{"compound": "MgHgTe2", "space_group": "R3m", "method": "Boltzmann equation in r2SCAN", "wave-like tunneling fraction of the lattice thermal conductivity at 300 K from the Boltzmann transport equation with r2SCAN [%]": 3.95, "anisotropy factor κ_lat(max)/κ_lat(min) at T = 300 K from the BTE with the r2SCAN meta-GGA": 1.56, "lattice thermal conductivity along the least conductive direction at 300 K (BTE, r2SCAN) [W/m·K]": 1.31, "mean ratio of phonon line width to phonon frequency at 300 K (DFT-BTE, r2SCAN) [%]": 5.36, "orientationally averaged κ_lat at 300 K from r2SCAN [W/m·K]": 1.8}
{"compound": "monoclinic Zn3Ta2O8", "space_group": "C2/c, No. 15", "method": "Boltzmann equation in r2SCAN", "wave-like tunneling fraction of the lattice thermal conductivity at 300 K from the Boltzmann transport equation with r2SCAN [%]": 6.97, "anisotropy factor κ_lat(max)/κ_lat(min) at T = 300 K from the BTE with the r2SCAN meta-GGA": 1.29, "lattice thermal conductivity along the least conductive direction at 300 K (BTE, r2SCAN) [W/m·K]": 4.99, "mean fractional phonon linewidth ⟨Γ/ω⟩ at T = 300 K from r²SCAN [%]": 2.1, "r2SCAN BTE lattice thermal conductivity at 300 K, averaged over x, y and z [W/m·K]": 5.61}
{"compound": "Ta2Ni3S8", "space_group": "Pbam", "method": "Boltzmann equation in r2SCAN", "wave-like tunneling fraction of the lattice thermal conductivity at 300 K from the Boltzmann transport equation with r2SCAN [%]": 0.67, "anisotropy factor κ_lat(max)/κ_lat(min) at T = 300 K from the BTE with the r2SCAN meta-GGA": 8.00, "lattice thermal conductivity along the least conductive direction at 300 K (BTE, r2SCAN) [W/m·K]": 4.72, "mean ratio of phonon line width to phonon frequency at 300 K (DFT-BTE, r2SCAN) [%]": 0.63, "r2SCAN BTE lattice thermal conductivity at 300 K, averaged over x, y and z [W/m·K]": 16.51}
{"compound": "monoclinic Al2Ge2O7", "space_group": "C2/c, No. 15", "method": "Boltzmann equation in r2SCAN", "wave-like tunneling fraction of the lattice thermal conductivity at 300 K from the Boltzmann transport equation with r2SCAN [%]": 4.56, "anisotropy factor κ_lat(max)/κ_lat(min) at T = 300 K from the BTE with the r2SCAN meta-GGA": 1.05, "lattice thermal conductivity along the least conductive direction at 300 K (BTE, r2SCAN) [W/m·K]": 11.95, "mean ratio of phonon line width to phonon frequency at 300 K (DFT-BTE, r2SCAN) [%]": 1.25, "orientationally averaged κ_lat at 300 K from r2SCAN [W/m·K]": 12.2}
{"compound": "trigonal YF3", "space_group": "P-3c1, No. 165", "method": "Boltzmann equation in r2SCAN", "wave-like tunneling fraction of the lattice thermal conductivity at 300 K from the Boltzmann transport equation with r2SCAN [%]": 43.07, "lattice thermal conductivity anisotropy κ_max/κ_min at 300 K (r2SCAN)": 1, "r2SCAN phonon thermal conductivity κ_ph in the direction of poorest heat conduction at 300 K [W/m·K]": 2.03, "mean fractional phonon linewidth ⟨Γ/ω⟩ at T = 300 K from r²SCAN [%]": 6.5, "r2SCAN BTE lattice thermal conductivity at 300 K, averaged over x, y and z [W/m·K]": 2.03}
{"compound": "LiNbO3-type MgTiO3", "space_group": "R3c, No. 161", "method": "Boltzmann equation in r2SCAN", "wave-like tunneling fraction of the lattice thermal conductivity at 300 K from the Boltzmann transport equation with r2SCAN [%]": 4.13, "anisotropy factor κ_lat(max)/κ_lat(min) at T = 300 K from the BTE with the r2SCAN meta-GGA": 1.04, "r2SCAN phonon thermal conductivity κ_ph in the direction of poorest heat conduction at 300 K [W/m·K]": 12.2, "mean ratio of phonon line width to phonon frequency at 300 K (DFT-BTE, r2SCAN) [%]": 1.30, "r2SCAN BTE lattice thermal conductivity at 300 K, averaged over x, y and z [W/m·K]": 12.56, "experiment": "MgTiO3 (R-3): thermal conductivity = 7.53 W/(m K) (commercial dielectric ceramic grade)"}
{"compound": "GaGeO3", "space_group": "P-31m", "method": "Boltzmann equation in r2SCAN", "wave-like tunneling fraction of the lattice thermal conductivity at 300 K from the Boltzmann transport equation with r2SCAN [%]": 2.00, "anisotropy factor κ_lat(max)/κ_lat(min) at T = 300 K from the BTE with the r2SCAN meta-GGA": 1.49, "lattice thermal conductivity along the least conductive direction at 300 K (BTE, r2SCAN) [W/m·K]": 20.09, "mean ratio of phonon line width to phonon frequency at 300 K (DFT-BTE, r2SCAN) [%]": 1.30, "r2SCAN BTE lattice thermal conductivity at 300 K, averaged over x, y and z [W/m·K]": 26.71, "isotropically averaged lattice contribution to the thermal conductivity for a crystallite size of 20 nm at 300 K (DFT, r2SCAN) [W/m·K]": 5.3}
{"compound": "β-Ca3Al2N4", "method": "Boltzmann equation in r2SCAN", "wave-like tunneling fraction of the lattice thermal conductivity at 300 K from the Boltzmann transport equation with r2SCAN [%]": 9.89, "anisotropy factor κ_lat(max)/κ_lat(min) at T = 300 K from the BTE with the r2SCAN meta-GGA": 1.29, "lattice thermal conductivity along the least conductive direction at 300 K (BTE, r2SCAN) [W/m·K]": 5.20, "mean ratio of phonon line width to phonon frequency at 300 K (DFT-BTE, r2SCAN) [%]": 1.77, "r2SCAN BTE lattice thermal conductivity at 300 K, averaged over x, y and z [W/m·K]": 5.80, "isotropically averaged lattice contribution to the thermal conductivity for a crystallite size of 20 nm at 300 K (DFT, r2SCAN) [W/m·K]": 2.79}
{"compound": "rhombohedral Sr3(BO3)2", "space_group": "R-3c, No. 167", "method": "Boltzmann equation in r2SCAN", "wave-like tunneling fraction of the lattice thermal conductivity at 300 K from the Boltzmann transport equation with r2SCAN [%]": 37.46, "lattice thermal conductivity anisotropy κ_max/κ_min at 300 K (r2SCAN)": 1.09, "r2SCAN phonon thermal conductivity κ_ph in the direction of poorest heat conduction at 300 K [W/m·K]": 1.21, "mean fractional phonon linewidth ⟨Γ/ω⟩ at T = 300 K from r²SCAN [%]": 4.5, "r2SCAN BTE lattice thermal conductivity at 300 K, averaged over x, y and z [W/m·K]": 1.28}
{"compound": "monoclinic Cu2HgSnTeS3", "space_group": "Cm, No. 8", "method": "Boltzmann equation in r2SCAN", "wave-like tunneling fraction of the lattice thermal conductivity at 300 K from the Boltzmann transport equation with r2SCAN [%]": 5.55, "mean fractional phonon linewidth ⟨Γ/ω⟩ at T = 300 K from r²SCAN [%]": 3.8}
{"compound": "ZB GaAs", "method": "Boltzmann equation in r2SCAN+rVV10", "wave-like tunneling fraction of the lattice thermal conductivity at 300 K from the Boltzmann transport equation with r2SCAN [%]": 0.32, "anisotropy factor κ_lat(max)/κ_lat(min) at T = 300 K from the BTE with the r2SCAN meta-GGA": 1.00, "lowest directional κ_L at 300 K (r2SCAN+vdW) [W/m·K]": 45.97, "mean ratio of phonon line width to phonon frequency at 300 K (DFT-BTE, r2SCAN) [%]": 0.52, "r2SCAN BTE lattice thermal conductivity at 300 K, averaged over x, y and z [W/m·K]": 45.97, "experiment": "thermal conductivity = 46 W/(m K) (typical value)"}
{"compound": "chalcopyrite CuAlTe2", "method": "Boltzmann equation in r2SCAN", "wave-like tunneling fraction of the lattice thermal conductivity at 300 K from the Boltzmann transport equation with r2SCAN [%]": 1.00, "anisotropy factor κ_lat(max)/κ_lat(min) at T = 300 K from the BTE with the r2SCAN meta-GGA": 1.01, "lattice thermal conductivity along the least conductive direction at 300 K (BTE, r2SCAN) [W/m·K]": 9.76, "mean ratio of phonon line width to phonon frequency at 300 K (DFT-BTE, r2SCAN) [%]": 1.10, "r2SCAN BTE lattice thermal conductivity at 300 K, averaged over x, y and z [W/m·K]": 9.85, "experiment": "thermal conductivity = 5.6 W/(m K) (300 K, less the electrons' part)"}
{"compound": "MgHgSi2P4", "space_group": "I-4", "method": "Boltzmann equation in r2SCAN", "wave-like tunneling fraction of the lattice thermal conductivity at 300 K from the Boltzmann transport equation with r2SCAN [%]": 1.66, "anisotropy factor κ_lat(max)/κ_lat(min) at T = 300 K from the BTE with the r2SCAN meta-GGA": 1.07, "lattice thermal conductivity along the least conductive direction at 300 K (BTE, r2SCAN) [W/m·K]": 6.90, "mean ratio of phonon line width to phonon frequency at 300 K (DFT-BTE, r2SCAN) [%]": 1.20, "r2SCAN BTE lattice thermal conductivity at 300 K, averaged over x, y and z [W/m·K]": 7.24}
{"compound": "orthorhombic Sr2CdP2", "space_group": "Cmc21, No. 36", "method": "Boltzmann equation in r2SCAN+rVV10", "wave-like tunneling fraction of the lattice thermal conductivity at 300 K from the Boltzmann transport equation with r2SCAN [%]": 3.84, "anisotropy factor κ_lat(max)/κ_lat(min) at T = 300 K from the BTE with the r2SCAN meta-GGA": 1.94, "lattice thermal conductivity along the least conductive direction at 300 K (BTE, r2SCAN) [W/m·K]": 1.96, "mean ratio of phonon line width to phonon frequency at 300 K (DFT-BTE, r2SCAN) [%]": 1.50, "average lattice thermal conductivity at 300 K (r2SCAN+rVV10) [W/m·K]": 2.8}
{"compound": "berlinite-type GaPO4", "method": "Boltzmann equation in r2SCAN", "wave-like tunneling fraction of the lattice thermal conductivity at 300 K from the Boltzmann transport equation with r2SCAN [%]": 11.27, "anisotropy factor κ_lat(max)/κ_lat(min) at T = 300 K from the BTE with the r2SCAN meta-GGA": 1.87, "lattice thermal conductivity along the least conductive direction at 300 K (BTE, r2SCAN) [W/m·K]": 2.43, "mean ratio of phonon line width to phonon frequency at 300 K (DFT-BTE, r2SCAN) [%]": 2.82, "orientationally averaged κ_lat at 300 K from r2SCAN [W/m·K]": 3.14}
{"compound": "monoclinic Y2O2(O2)", "space_group": "C2/m, No. 12", "method": "Boltzmann equation in r2SCAN", "wave-like tunneling fraction of the lattice thermal conductivity at 300 K from the Boltzmann transport equation with r2SCAN [%]": 1.12, "anisotropy factor κ_lat(max)/κ_lat(min) at T = 300 K from the BTE with the r2SCAN meta-GGA": 1.21, "lattice thermal conductivity along the least conductive direction at 300 K (BTE, r2SCAN) [W/m·K]": 15.47, "mean ratio of phonon line width to phonon frequency at 300 K (DFT-BTE, r2SCAN) [%]": 1.23, "r2SCAN BTE lattice thermal conductivity at 300 K, averaged over x, y and z [W/m·K]": 17.48}
{"compound": "rhombohedral Ac6NpO12", "space_group": "R-3, No. 148", "method": "Boltzmann equation in r2SCAN", "wave-like tunneling fraction of the lattice thermal conductivity at 300 K from the Boltzmann transport equation with r2SCAN [%]": 7.75, "mean ratio of phonon line width to phonon frequency at 300 K (DFT-BTE, r2SCAN) [%]": 2.08}
{"compound": "stannite CuZn2InS4", "method": "Boltzmann equation in r2SCAN", "wave-like tunneling fraction of the lattice thermal conductivity at 300 K from the Boltzmann transport equation with r2SCAN [%]": 1.30, "anisotropy factor κ_lat(max)/κ_lat(min) at T = 300 K from the BTE with the r2SCAN meta-GGA": 1.01, "lattice thermal conductivity along the least conductive direction at 300 K (BTE, r2SCAN) [W/m·K]": 13.44, "mean fractional phonon linewidth ⟨Γ/ω⟩ at T = 300 K from r²SCAN [%]": 1.5, "r2SCAN BTE lattice thermal conductivity at 300 K, averaged over x, y and z [W/m·K]": 13.55}
{"compound": "HfSnTe4", "space_group": "Cmc21", "method": "Boltzmann equation in r2SCAN+rVV10", "remark": "relaxed again to a volume 9% larger than its try's", "wave-like tunneling fraction of the lattice thermal conductivity at 300 K from the Boltzmann transport equation with r2SCAN [%]": 2.24, "anisotropy factor κ_lat(max)/κ_lat(min) at T = 300 K from the BTE with the r2SCAN meta-GGA": 6.28, "lattice thermal conductivity along the least conductive direction at 300 K (BTE, r2SCAN) [W/m·K]": 0.73, "mean ratio of phonon line width to phonon frequency at 300 K (DFT-BTE, r2SCAN) [%]": 1.66, "r2SCAN BTE lattice thermal conductivity at 300 K, averaged over x, y and z [W/m·K]": 2.30}
{"compound": "rhombohedral CdInPS", "space_group": "R3m, No. 160", "method": "Boltzmann equation in r2SCAN", "wave-like tunneling fraction of the lattice thermal conductivity at 300 K from the Boltzmann transport equation with r2SCAN [%]": 0.34, "anisotropy factor κ_lat(max)/κ_lat(min) at T = 300 K from the BTE with the r2SCAN meta-GGA": 1.07, "lattice thermal conductivity along the least conductive direction at 300 K (BTE, r2SCAN) [W/m·K]": 17.74, "mean ratio of phonon line width to phonon frequency at 300 K (DFT-BTE, r2SCAN) [%]": 0.63, "orientationally averaged κ_lat at 300 K from r2SCAN [W/m·K]": 18.52}
{"compound": "rhombohedral CdIn4Sb4S", "space_group": "R3m, No. 160", "method": "Boltzmann equation in r2SCAN+rVV10", "wave-like tunneling fraction of the lattice thermal conductivity at 300 K from the Boltzmann transport equation with r2SCAN [%]": 2.02, "mean ratio of phonon line width to phonon frequency at 300 K (DFT-BTE, r2SCAN) [%]": 1.93}
{"compound": "orthorhombic MgCd2O3", "space_group": "Cmc21, No. 36", "method": "Boltzmann equation in r2SCAN", "wave-like tunneling fraction of the lattice thermal conductivity at 300 K from the Boltzmann transport equation with r2SCAN [%]": 1.74, "anisotropy factor κ_lat(max)/κ_lat(min) at T = 300 K from the BTE with the r2SCAN meta-GGA": 1.67, "lattice thermal conductivity along the least conductive direction at 300 K (BTE, r2SCAN) [W/m·K]": 6.72, "mean ratio of phonon line width to phonon frequency at 300 K (DFT-BTE, r2SCAN) [%]": 1.30, "orientationally averaged κ_lat at 300 K from r2SCAN [W/m·K]": 8.79}
{"compound": "rhombohedral CaHf(BO3)2", "space_group": "R-3, No. 148", "method": "Boltzmann equation in r2SCAN", "wave-like tunneling fraction of the lattice thermal conductivity at 300 K from the Boltzmann transport equation with r2SCAN [%]": 3.57, "anisotropy factor κ_lat(max)/κ_lat(min) at T = 300 K from the BTE with the r2SCAN meta-GGA": 1.61, "lattice thermal conductivity along the least conductive direction at 300 K (BTE, r2SCAN) [W/m·K]": 4.83, "mean ratio of phonon line width to phonon frequency at 300 K (DFT-BTE, r2SCAN) [%]": 1.62, "orientationally averaged κ_lat at 300 K from r2SCAN [W/m·K]": 6.79}
{"compound": "tetragonal Al2SiSe", "space_group": "I-42d, No. 122", "method": "Boltzmann equation in r2SCAN", "wave-like tunneling fraction of the lattice thermal conductivity at 300 K from the Boltzmann transport equation with r2SCAN [%]": 0.79, "lattice thermal conductivity anisotropy κ_max/κ_min at 300 K (r2SCAN)": 1.06, "r2SCAN phonon thermal conductivity κ_ph in the direction of poorest heat conduction at 300 K [W/m·K]": 17.38, "mean fractional phonon linewidth ⟨Γ/ω⟩ at T = 300 K from r²SCAN [%]": 0.8, "r2SCAN BTE lattice thermal conductivity at 300 K, averaged over x, y and z [W/m·K]": 18.04}